Calculated properties

* Mn5RuAl3B6 in Amm2: r2SCAN largest atomic moment 2.36 μB, magnetisation 0.00 T, size of the spin polarisation at Fermi level 0.00 %, lead of parallel spins over the best other order -139 meV per magnetic atom
* MgHg2Se3 in Cmc21: r²SCAN+rVV10 volume 27.9 Å³/atom
* TiNb4O5 in P4/mmm, spin-orbit: if heavy: r2SCAN logarithmic mean energy of the phonons that couple in r2SCAN, with any correction for spin-orbit coupling 26.5 meV, London penetration depth without defects in r2SCAN, with any correction for spin-orbit coupling 61 nm, coherence length without defects in r2SCAN, with any correction for spin-orbit coupling 598 nm, spread of the superconducting gap over the Fermi surface in r2SCAN, with any correction for spin-orbit coupling 104 %, product of λ and the phonons' mean square energy in r2SCAN, with any correction for spin-orbit coupling 415 meV²
* yttrium orthoborate (YBO3) in R-3c: a learned potential, quasi-harmonic to first order, on a structure that the potential relaxed and DFT didn't thermal expansion along c at 300 K by a learned potential 10.8 10⁻⁶/K
* YAsO3 in P21/c: r2SCAN volume 13.3 Å³/atom
* Sc2GaGeO2 in P-4m2, spin-orbit: if heavy: phonons alone in r²SCAN, at 300 K phonon-limited resistivity at 300 K in r2SCAN, with any correction for spin-orbit coupling 24.43 μΩ cm, mean free path of electrons at 300 K in r2SCAN, with any correction for spin-orbit coupling 5.3 nm
* Li3PtGe2 in I41/amd: anisotropic Eliashberg theory in PBEsol superconducting temperature by anisotropic Eliashberg theory 0.9 K
* Fe2CoIr in Fm-3m: G0W0 from PBEsol lifetime of electrons at 2 eV by G0W0 from PBEsol 2.1 fs, inelastic mean free path of electrons at 2 eV by G0W0 from PBEsol 1.5 nm, inelastic mean free path of electrons at 5 eV by G0W0 from PBEsol 1.1 nm, lifetime of holes at 2 eV by G0W0 from PBEsol 4.4 fs, inelastic mean free path of holes at 2 eV by G0W0 from PBEsol 0.8 nm, ratio of majority to minority electrons' paths at 2 eV by G0W0 from PBEsol 17.8
* TlGeS in P-3m1: HSE06 calculated least direct gap 0.66 eV
* Sb4Te3 in P-3m1: r²SCAN+rVV10 volume 34.0 Å³/atom; vs experiment: Sb4Te3 (R-3m): volume = 31.50 Å³/atom (293 K, diffraction)
* Tl2AgInSb2Te2Se4 in P-3m1: r²SCAN, of the electrons alone, at long wavelengths birefringence 0.210, refractive index 4.473
* Cr4Al3B4 in Immm: r2SCAN density 5.12 g/cm³, energy above competing phases -4 meV/atom, cohesive energy 4.86 eV/atom, states at Fermi level 0.21 per eV per atom
* SrTi2SnO6 in R3m: r2SCAN net moment 0.00 μB/atom
* Zr2TiPd in Cmcm: r2SCAN shear modulus 35 GPa, Young's modulus 94 GPa
* (001)-oriented Cs2Hg3SiTe6 surface in C2/c: r2SCAN surface energy 0.15 J/m2
* K3NaBe2F8 in P-3m1, (0001) surface: r2SCAN ionization energy 8.00 eV
* TiWRe2 in Fm-3m: r²SCAN, with independent particles film's extinction coefficient k at 365 nm 2.97, film's refractive index n at 365 nm 3.92
* MgAl2Te4 in I4/m, temperature: 300: Boltzmann equation in r²SCAN+rVV10 (remark: relaxed again to a volume 9% larger than its try's) mean lattice thermal conductivity in r2SCAN with dispersion forces at 300 K 3.6 W/(m K), lattice thermal conductivity in its worst direction at 300 K by the Boltzmann equation in r2SCAN 2.80 W/(m K), ratio of the best direction's lattice thermal conductivity to the worst's at 300 K by the Boltzmann equation in r2SCAN 1.90, mean width of the phonons, as a share of their frequency, at 300 K by the Boltzmann equation in r2SCAN 1.16 %, share of the lattice thermal conductivity that is tunnelling between modes at 300 K by the Boltzmann equation in r2SCAN 1.44 %
* Ag2HgGeTe4 in I-4: Boltzmann transport with scattering in proportion to the density of states (r²SCAN's bands fitted to HSE06's, with spin-orbit coupling) Seebeck coefficient with 10²⁰ electrons per cm³ at 300 K, with scattering in proportion to the density of states 41 μV/K, Seebeck coefficient with 10²⁰ holes per cm³ at 300 K, with scattering in proportion to the density of states 57 μV/K
* B-divanadium pentoxide in C2/c, temperature: 300: derived from AMSET without the carriers' screening of phonons (r²SCAN's bands fitted to HSE06's, with spin-orbit coupling), and from the phonons' Boltzmann equation (r²SCAN+rVV10) peak figure of merit with electrons at 900 K for the lattice scaled from 300 K 0.23
* thallium bismuth ditelluride (TlBiTe2) in P63/mmc, (0001) surface: r²SCAN+rVV10 surface energy 0.31 J/m2
* InTaNF3 in Cmc21: HSE06, of the electrons alone, at long wavelengths birefringence 0.842, refractive index 1.925
* (11-21)-oriented C40 tantalum disilicide surface in P6222: r²SCAN+rVV10 work function 4.46 eV; vs experiment: TaSi2 (P6222): work function = 4.71 eV (298 K)
* NiPdSi2 in Pmc21: r²SCAN, from the optical spectrum plasma energy of the free electrons 5.13 eV